First-principles data

With EAM (force field), we obtain for FePtNi2 [Pmm2] a mean atomic volume of 11.7 Å3/atom.
With HSE06@PBE, we obtain for a two-dimensional (2D) nanosheet of WS2 (2L, parallel, top-layer S over bottom-layer W) (remark: doubtful) an electron affinity χ of 3.60 eV.
With GFN1-xTB (tight binding), we obtain for GaAlP2 [R3m] a mean atomic volume of 21.9 Å3/atom.
Calculations on TiSnSe2S2 [P3m1] (m/n superlattice, m = 2, n = 2) with GLLB-SC yield a direction-averaged hole mass mh (harmonic mean) of 0.261 m_0.
Calculations on HfGeO4 [Cmmm] with RPBE (remark: doubtful: it includes the strain energy of another functional's geometry) yield an enthalpy of formation of -2.24 eV atom⁻¹.
With DFT-PBE, we obtain for MnFeCo2Pd2Ni2 [Pmmm] (m/n superlattice, m = 2, n = 2) a total magnetic moment per atom of 1.37 μ_B/atom.
Calculations on a sheet of C (two layers, parallel, C over a hollow) with rev-vdW-DF2 yield an electron work function of 4.46 eV.
As measured, Si (Fd-3m) has a volume of 20.02 Å³/atom (diffraction). With DFT (r2SCAN), we obtain for Si a mean atomic volume of 20.1 Å3/atom.
With PET-OMat-S (machine-learned potential), we obtain for CoPdNi2 [P2/m] an incompressibility of 175 GPa.
With DFT-PBEsol, we obtain for Mg2ZnCdO4 [P-4m2] (m/n superlattice, m = 1, n = 1) a D_calc of 4.691 g/cm^3, an average nearest-neighbor distance of 2.004 Å, a unit-cell edge length a of 3.320 Å, a lattice constant c of 9.328 Å, a Zn–neighbour distance averaged over the 4 closest atoms of 1.987 Å and a Cd–neighbour distance averaged over the 4 closest atoms of 2.189 Å.
With PBE+D3(BJ), we obtain for a sheet of HfSTe a N(E) within ~0.2 eV of EF of 0.225 states/eV per atom.
With DFT-PBE, we obtain for hcp Cd [P63/mmc] a N(E) within ~0.4 eV of EF of 0.289 states/eV per atom, an orientationally averaged unscreened plasma frequency of 7.896 eV, a Drude ħω_p (ab-plane component) of 7.743 eV, an intraband plasma frequency ωp (E ∥ c) of 8.193 eV, a ⟨ρλ⟩ (orientational average) of 11.33 10⁻¹⁶ Ω m² and an out-of-plane (c-axis) ρλ product of 11.38 10⁻¹⁶ Ω m².
With r²SCAN+rVV10, we obtain for MoTeSe [P63mc] a conduction-band effective mass of 0.54 m_0.
Calculations on a two-dimensional (2D) nanosheet of CdI2 (180°-twisted bilayer with I directly above non-interfacial I) with PBE+D3(BJ) yield an electron affinity χ of 3.92 eV.
With DFT (LDA), we obtain for a sheet of WSeTe (two layers, turned 180°, Se over Te) a calculated smallest direct gap of 0.987 eV.
With optB88-vdW, we obtain for a sheet of Pt3Se4Te2 (two layers, turned 180°, Se over Te) (remark: doubtful) an electron work function of 5.46 eV.